Simulation summary

When tetragonal Cu3NbRu3Ta (P4mm, tetragonal) (keeping the TaNbCu3Al3 lattice) is calculated with PET-OMAD-S (machine-learned potential), the lowest optical phonon at the zone centre (negative if imaginary) is 89.62 cm⁻¹. We ran HISS on 1T-PdSe2 (P-3m1) (+2.25% shear strain between [0001] and [1-100]) and found that its lowest optical phonon at the zone centre (negative if imaginary) is 159.9 cm⁻¹. When AlB2-type B2V (P6/mmm, hexagonal) (+3% shear, axes [0001] and [1-100]) is calculated with GGA-PBEsol, the lowest optical phonon at the zone centre (negative if imaginary) is 458.0 cm⁻¹. We ran PET-OMat-S (machine-learned potential) on monoclinic Al2GaN2P (Cm, monoclinic) and found that its lowest optical phonon at the zone centre (negative if imaginary) is 162.3 cm⁻¹. We ran GGA-PBEsol on trigonal GaIn2Na3O6 (P-31m, trigonal) (uniaxial strain ε = -1% along [0001]) and found that its lowest optical phonon at the zone centre (negative if imaginary) is 83.92 cm⁻¹, its mean electronic relative permittivity is 3.829, its long-wavelength refractive index (mean over directions) is 1.957 and its birefringence (extraordinary less ordinary index) is -0.230. We ran GGA-PBEsol on SrZnO2 (R-3m) (-1% biaxial strain in the (10-10) plane) and found that its lowest optical phonon at the zone centre (negative if imaginary) is 118.0 cm⁻¹, its mean electronic relative permittivity is 3.455 and its long-wavelength refractive index (mean over directions) is 1.859. We ran GGA-PBEsol on Si3C (Imm2) (on the lattice of Ge3C) and found that its lowest optical phonon at the zone centre (negative if imaginary) is 97.97 cm⁻¹. We ran GGA-PBEsol on rhombohedral AcF6Ga (R-3m, rhombohedral) (at p = 8 GPa) and found that its lowest optical phonon at the zone centre (negative if imaginary) is -95.69 cm⁻¹, its mean electronic relative permittivity is 2.727, its long-wavelength refractive index (mean over directions) is 1.651 and its birefringence (extraordinary less ordinary index) is 0.025. When tetragonal CsNaO4Os (I-4, tetragonal) is calculated with GGA-PBEsol, the lowest optical phonon at the zone centre (negative if imaginary) is 69.56 cm⁻¹. When hexagonal Cd3S2Se (P63mc, hexagonal) is calculated with GGA-PBEsol, the lowest optical phonon at the zone centre (negative if imaginary) is 22.63 cm⁻¹, the mean lattice thermal conductivity at 300 K is 7.712 W/(m K), the lattice thermal conductivity along the c axis at 300 K is 6.596 W/(m K) and the mean lattice thermal conductivity at 300 K with a single isotope of each element is 7.950 W/(m K). When orthorhombic Al3NP2 (Imm2, orthorhombic) is calculated with GGA-PBEsol, the lowest optical phonon at the zone centre (negative if imaginary) is 137.2 cm⁻¹. We ran SOGGA on tetragonal GeTa2 (I4/mmm, tetragonal) (keeping the Ta2Sn lattice) and found that its lowest optical phonon at the zone centre (negative if imaginary) is 133.5 cm⁻¹. We ran GGA-PBEsol on rhombohedral Bi2HfMgO6 (R3, rhombohedral) (+1.5% shear, axes [11-20] and [0001]) and found that its lowest optical phonon at the zone centre (negative if imaginary) is 73.64 cm⁻¹. When Ta2AuAl (I4/mmm) is calculated with GGA-PBEsol, the lowest optical phonon at the zone centre (negative if imaginary) is 98.98 cm⁻¹, the resistivity from phonons at 300 K (in the basal plane) is 11.46 μΩ cm, the resistivity from phonons at 300 K (along c) is 25.82 μΩ cm, the electron-phonon coupling constant λ is 0.339 and the electrons' mean free path at 300 K is 9.302 nm. When rhombohedral Ag2BaPd (R-3m, rhombohedral) is calculated with DFT-LDA, the lowest optical phonon at the zone centre (negative if imaginary) is 49.93 cm⁻¹. We ran PET-OMAD-S+D3(BJ) (machine-learned potential) on monoclinic Al2As5Ga2In (Cm, monoclinic) (-1.2% (010) biaxial strain) and found that its lowest optical phonon at the zone centre (negative if imaginary) is 44.56 cm⁻¹. We ran GGA-PBEsol on rhombohedral GaIn3N7Sc3 (R3m, rhombohedral) (+1% (0001) biaxial strain) and found that its lowest optical phonon at the zone centre (negative if imaginary) is 64.40 cm⁻¹. We ran rVV10 on monoclinic AgCNO (P21/m, monoclinic) and found that its lowest optical phonon at the zone centre (negative if imaginary) is 37.54 cm⁻¹. We ran GGA-PBEsol on Ta2Nb2AsN3 (Pmm2) (+0.8% biaxial strain in the (001) plane) and found that its lowest optical phonon at the zone centre (negative if imaginary) is 81.98 cm⁻¹. We ran PET-MAD-S 1.6 (machine-learned potential) on Mg2Y2ZnAu3 (I4mm) and found that its lowest optical phonon at the zone centre (negative if imaginary) is 33.88 cm⁻¹. When orthorhombic AgAl2Co4Cu (Cmmm, orthorhombic) (+4.5% (001) biaxial strain) is calculated with GGA-PBEsol, the lowest optical phonon at the zone centre (negative if imaginary) is -43.88 cm⁻¹. We ran HSE on tetragonal Ga5RhSc (P4/mmm, tetragonal) and found that its lowest optical phonon at the zone centre (negative if imaginary) is 95.20 cm⁻¹. When CdO (R3m) (+2% uniaxial strain along [0001]) is calculated with r²SCAN, the lowest optical phonon at the zone centre (negative if imaginary) is 43.61 cm⁻¹. When monoclinic Ba2CrO6Sb (C2/m, monoclinic) (keeping the Sr2CrSbO6 lattice) is calculated with r²SCAN, the lowest optical phonon at the zone centre (negative if imaginary) is 146.3 cm⁻¹. When trigonal AlIn2P2Sb (P3m1, trigonal) (keeping the In2GaP2Sb lattice) is calculated with HSE, the lowest optical phonon at the zone centre (negative if imaginary) is 42.80 cm⁻¹. We ran PET-OMat-S (machine-learned potential) on Si-III (+1.5% (110) biaxial strain) (remark: metallic, and in good metals electrons carry most of the heat; the lattice part leaves out scattering by electrons, so may be too high) and found that its lowest optical phonon at the zone centre (negative if imaginary) is 157.4 cm⁻¹, its mean lattice thermal conductivity at 300 K is 26.94 W/(m K) and its mean lattice thermal conductivity at 300 K with a single isotope of each element is 27.65 W/(m K). In the lab, unstrained Si (Ia-3) shows a thermal conductivity of 20 W/(m K) (polycrystal, 300 K, measured total). We ran r²SCAN on GePbCSn (Cc) (at 5 GPa) and found that its lowest optical phonon at the zone centre (negative if imaginary) is 51.95 cm⁻¹. We ran PET-OMat-S (machine-learned potential) on Ti3Si (Pm-3n) and found that its lowest optical phonon at the zone centre (negative if imaginary) is 154.6 cm⁻¹. When zinc-blende HgSe (F-43m) (-1.5% uniaxial strain along [111]) is calculated with PBEsol+D3(BJ), the lowest optical phonon at the zone centre (negative if imaginary) is 137.1 cm⁻¹. We ran HSE06+D3(BJ) on monoclinic AsCoO4 (C2/m, monoclinic) (+2.4% (100) biaxial strain) and found that its lowest optical phonon at the zone centre (negative if imaginary) is 240.2 cm⁻¹. We ran r²SCAN on chalcostibite CuS2Sb (uniaxial strain ε = -1.5% along [100]) and found that its lowest optical phonon at the zone centre (negative if imaginary) is 34.01 cm⁻¹, its mean lattice thermal conductivity at 300 K is 3.197 W/(m K) and its mean lattice thermal conductivity at 300 K with a single isotope of each element is 3.207 W/(m K). In the lab, unstrained CuS2Sb (Pnma) shows a thermal conductivity of 1.5 W/(m K) (300 K). We ran PET-OMat-S (machine-learned potential) on trigonal Ag2As2LaSr (P-3m1, trigonal) and found that its lowest optical phonon at the zone centre (negative if imaginary) is 46.46 cm⁻¹.